PBE predicts that a nanosheet of WS2 has an ionization potential of 5.7 eV.
PBE+D3 predicts that orthorhombic GaAl11 in Amm2, #38 (remark: doubtful: it includes the strain energy of another functional's geometry) has a formation energy from the elements of 0.0 eV atom⁻¹.
r²SCAN gives orthorhombic HfZrO4 in Cmmm, #65 a density of 7.306 g/cm³, an average nearest-neighbour interatomic distance of 2.085 angstrom, a lattice parameter a of 6.842 angstrom, a unit-cell edge length b of 6.858 angstrom, a c of 3.233 angstrom and a minimum nearest-neighbour distance for Zr of 2.102 angstrom.
SevenNet-0 (machine-learned potential) predicts that trigonal Ga6AsN5 in P31m, #157 (+1.6% equibiaxial strain in (0001)) has a strain energy of 3.670 meV per atom and a mean in-plane stress σ∥ (positive = tensile) of 2.642 GPa.
PBE gives trigonal ScCuS2 in P3m1, #156 a calculated Eg (direct) of 1.511 eV. Experiment gives it a smallest direct gap of 2.3 eV (optical absorption).
MACE-MPA-0 (machine-learned potential) predicts that monoclinic CoPt2NiAl4 in Pm, #6 has a lowest zone-center optical phonon frequency (negative if imaginary) of 76.58 cm^-1.
PET-MAD-S 1.6 (machine-learned potential) predicts that orthorhombic Ta5TiC6 in Pmmm, #47 has a formation energy from the elements of -0.8 eV atom⁻¹.
PBEsol gives Zr4CSb4 in I4/mmm a density of 5.335 g/cm³, an average nearest-neighbour interatomic distance of 2.636 angstrom, a lattice parameter a of 4.555 angstrom, a c of 25.92 angstrom and a mean first-shell distance ⟨R⟩ for the Sb site of 2.918 angstrom.
PBEsol gives hexagonal GaAl2N3 in P63mc, #186 a static k value of 9.
PET-MAD-S 1.6 (machine-learned potential) predicts that trigonal Ta2W2MoN5 in P3m1, #156 has a C44 of 78.68 GPa.
PBEsol gives monoclinic HfTi3O8 in Cm, #8 a V/N of 12 Å³/atom.
PET-OMat-S (machine-learned potential) predicts that hexagonal CaMnN2 in P63/mmc, #194 (+0.5% equibiaxial strain in (11-20)) has a V/N of 11 Å³/atom.
PBEsol gives chalcopyrite ZnSnAs2 in I-42d, #122 a lattice parameter a of 5.845 angstrom, a c of 11.75 angstrom, a density of 5.527 g/cm³, an average nearest-neighbour interatomic distance of 2.495 angstrom and a minimum nearest-neighbour distance for Sn of 2.624 angstrom. In the lab, it shows a = 5.852 Å and a density of 5.53 g/cm³ (chalcopyrite, pycnometric).
EAM (force field) predicts that hexagonal close-packed Re (uniaxial [1-100] strain of -0.8%) (remark: without LO-TO splitting) has a highest optical phonon frequency at Γ of 249 cm^-1.
PBE gives rhombohedral ScBi2AlO6 in R3, #146 a calculated Eg (direct) of 3.042 eV.
LAK gives monoclinic Co2OTe in P21/m, #11 (remark: doubtful: it includes the strain energy of another functional's geometry) a formation energy from the elements of -0.2 eV atom⁻¹.
MACE-MPA-0 (machine-learned potential) predicts that TiIrCo2 in P4/mmm has a V/N of 13 Å³/atom.
PBE gives zinc-blende CdS in F-43m a calculated Eg (direct) of 1.037 eV. In the lab, it shows a band gap of 2.42 eV (sphalerite, 298 K).
PBEsol predicts that orthorhombic KLaHf2O6 in Amm2, #38 has a V/N of 14 Å³/atom.
PBE predicts that hexagonal W3Ru3AlSi2 in P-62m, #189 (at p = 2 GPa) has a (V − V0)/V0 of -0.836 %.
optB86b-vdW predicts that monoclinic BaScGa8 in C2/m, #12 (remark: doubtful: it includes the strain energy of another functional's geometry) has a formation energy from the elements of -0.3 eV atom⁻¹.
PBE gives tetragonal MnAu2 in I4/mmm, #139 (-3% equibiaxial strain in (001)) a net magnetic moment μ of 1.4 Bohr magnetons per atom. Experiment gives unstrained MnAu2 (tetragonal, I4/mmm) a saturation moment per atom of 1.13 μB (in a saturating field, field-induced ferromagnetic state, fields up to 300 kOe, pulsed-field magnetization).
TPSS gives cubic LiTi2Se4 in Fd-3m, #227 (lattice fixed to that of LiTi2S4) (remark: doubtful) a DOS within ~0.4 eV of EF of 0.465 states/eV per atom.
PBEsol predicts that tetragonal MgCu2SnTe4 in I-4, #82 (uniaxial [001] strain of -1%) has a lattice parameter a of 6.186 angstrom, a c of 12.20 angstrom, a density of 5.554 g/cm³, an average nearest-neighbour interatomic distance of 2.606 angstrom, a shortest center-to-vertex distance in the Sn coordination polyhedron of 2.809 angstrom and a longest Sn bond length in the first coordination shell of 2.809 angstrom.